DFT results

With r²SCAN, we obtain for BaW₂P₂ in Amm2 a theoretical band gap of 0.00 eV.
Calculations on BaSrCdSb₂ in Cmc2₁ with HSE yield a theoretical band gap of 1.02 eV.
With HSE, we obtain for Hg₃Se₂Cl₂ in I2₁3 a theoretical band gap of 2.91 eV. Experimentally, it has a band gap of 3.2 eV (diffuse reflectance).
Calculations on K₃TbCl₆ in R3 with r²SCAN (remark: 4f levels left out) yield a theoretical band gap of 6.10 eV.
Calculations on ZnSb₂ in P4₃2₁2 with r²SCAN+rVV10 yield a theoretical band gap of 0.41 eV.
Calculations on Ti3Ir2PtGa3 in P-62m with r²SCAN yield a theoretical band gap of 0.00 eV.
Calculations on La₄C₃ in I-43d with HSE yield a theoretical band gap of 0.72 eV.
With HSE, we obtain for Li₂BeSiTe₄ in I-4 a theoretical band gap of 2.20 eV.
Calculations on anatase-type TaON with HSE yield a theoretical band gap of 2.64 eV. In the lab, TaON (β) shows a band gap of 2.4 eV.
With r²SCAN+D4, we obtain for TiNF in I41md a theoretical band gap of 2.02 eV.
With HSE, we obtain for RbAcSiSe4 in P21/m a theoretical band gap of 3.14 eV.
Calculations on AgAlSiTe₄ in Pc with HSE yield a theoretical band gap of 1.92 eV.
With HSE, we obtain for CsLaO2 in P63/mmc a theoretical band gap of 4.25 eV.
With HSE, we obtain for RbMgAlF6 in Imma a theoretical band gap of 8.98 eV.
With HSE, we obtain for Ba₂MgMoN₄ in P2₁ a theoretical band gap of 3.63 eV.
Calculations on PbHfO3 in R3c with DD-r²SCANH with spin-orbit coupling yield a theoretical band gap of 4.25 eV. Measurements on PbHfO3 (perovskite, Pbam) find a band gap of 3.4 eV (optical measurement).
With r²SCAN, we obtain for NaHF₂ in I4/mcm a theoretical band gap of 8.07 eV.
With HSE, we obtain for Na₂SiO₃ in Cmc2₁ a theoretical band gap of 5.81 eV.
With r²SCAN, we obtain for RbYCdSe₃ in Cmcm a theoretical band gap of 2.59 eV.
Calculations on CsSrAs in P4/nmm with HSE yield a theoretical band gap of 1.62 eV.
Calculations on Cs₂LiAlCl₆ in Fm-3m with HSE yield a theoretical band gap of 5.35 eV.
Calculations on Na₅CN₂ in P-3m1 with r²SCAN yield a theoretical band gap of 0.00 eV.
With HSE, we obtain for TlBiO₂ in P4mm a theoretical band gap of 2.54 eV.
Calculations on CsSbO₂ in C2/c with GW (G0W0 from r²SCAN) yield a theoretical band gap of 4.37 eV.